Computed values

DFT-PBEsol predicts that CaMgSi2P4 (I-4) has a V/N of 20.5 Å^3/atom.

GFN1-xTB (tight binding) predicts that 1T-NbS2 (P-3m1) (-2.4% uniaxial strain along [1-100]) has a V/N of 15.1 Å^3/atom.

LAK predicts that Fr2TeCl6 (Fm-3m) (+2.4% biaxial strain parallel to (110)) has a V/N of 34.2 Å^3/atom.

DFT-PBEsol gives Ca2CrO4 (I4/mmm) (antiferromagnetic order between adjacent (110) planes) a V/N of 11.4 Å^3/atom.

SevenNet-0 (machine-learned potential) gives Na2IrF6 (P-31m) (under an applied pressure of 15 GPa) (remark: doubtful: it relaxed to a cell whose proportions differ from the given one's by over 8%) a V/N of 11.1 Å^3/atom.

HSE06+D3 predicts that Kr (Im-3m) has a V/N of 56.5 Å^3/atom.

SevenNet-l3i5 (machine-learned potential) predicts that Mn2FeInN (P4/mmm) has a V/N of 11.6 Å^3/atom.

r²SCAN+D3(BJ) predicts that NbW3Se7Te (P3m1) (uniaxial [1-100] strain of -3%) has a V/N of 21.1 Å^3/atom.

DFT-PBEsol predicts that Zn2AlBiO6 (R3) has a V/N of 10.7 Å^3/atom.

rev-vdW-DF2 gives SnPt2S2Se4 (Cm) a V/N of 21.8 Å^3/atom.

MACE-MPA-0 (machine-learned potential) gives Co2Cu (I4/mcm) a V/N of 12.0 Å^3/atom.

DFT-r2SCAN gives NaAuC2 (P4/mmm) (+1% biaxial strain parallel to (001)) a V/N of 18.4 Å^3/atom.

PET-OMat-S (machine-learned potential) predicts that InAlBSb3 (Cm) (ordering with Cm symmetry, 57% of pairs unlike) has a V/N of 27.7 Å^3/atom.

optB88-vdW gives MnIrCoGe (F-43m) a V/N of 13.2 Å^3/atom.

DFT-HSE06 predicts that Au7In2Ga2 (C2/m) has a V/N of 20.0 Å^3/atom.

PET-MAD-S 1.6 (machine-learned potential) gives Al5NPAs3 (R3m) (under an applied pressure of 1.5 GPa) a V/N of 19.4 Å^3/atom.

DFT-r2SCAN gives AuCuF6 (R-3) a V/N of 13.8 Å^3/atom.

r²SCAN+rVV10 predicts that ZrSnPt2Se8 (P1) has a V/N of 24.0 Å^3/atom.

PET-OMat-S (machine-learned potential) predicts that NbPd5Si (P4/mmm) has a V/N of 15.6 Å^3/atom.

DFT-PBEsol predicts that Ag2SiSe3 (Cc) (under an applied pressure of 1.5 GPa) has a V/N of 21.9 Å^3/atom.

SevenNet-l3i5 (machine-learned potential) gives ordered ZnGeP0.5As1.5 (C2) a V/N of 22.7 Å^3/atom.

DFT-HSE06 gives UAsS (P4/nmm) a V/N of 21.4 Å^3/atom. In the lab, it shows a volume of 20.18 Å³/atom (diffraction).

DFT-r2SCAN gives V3Se (I-42m) (uniaxial [001] strain of +3%) a V/N of 13.8 Å^3/atom.

DFT-HSE06 predicts that Ca2BiNbO6 (C2/m) (-1% uniaxial strain along [010]) has a V/N of 13.8 Å^3/atom.

DFT-r2SCAN gives WAlO4 (Cmmm) (-0.75% biaxial strain parallel to (001)) a V/N of 9.8 Å^3/atom. As measured, unstrained WAlO4 (C2/m) has a volume of 9.78 Å³/atom (diffraction).

DFT-PBEsol predicts that MnTaMoIr (F-43m) has a V/N of 14.8 Å^3/atom.

PET-OMAD-S (machine-learned potential) gives Cs2InH5 (P4/mmm) a V/N of 21.1 Å^3/atom.

GAM gives ordered Ba0.5Sr0.5WO4 (I-4) a V/N of 16.5 Å^3/atom.

DFT-r2SCAN predicts that Ir3Cu2 (R-3m) has a V/N of 13.4 Å^3/atom.

SevenNet-0 (machine-learned potential) predicts that Ti3WCu3 (R3m) (remark: doubtful: it relaxed to a cell whose proportions differ from the given one's by over 8%) has a V/N of 14.9 Å^3/atom.

DFT-r2SCAN predicts that In2O2Te (I4/mmm) has a V/N of 17.7 Å^3/atom.

DFT-r2SCAN predicts that ordered CsAl0.5Ga0.5C2O6 (P-1) (uniaxial [100] strain of -2%) has a V/N of 13.3 Å^3/atom.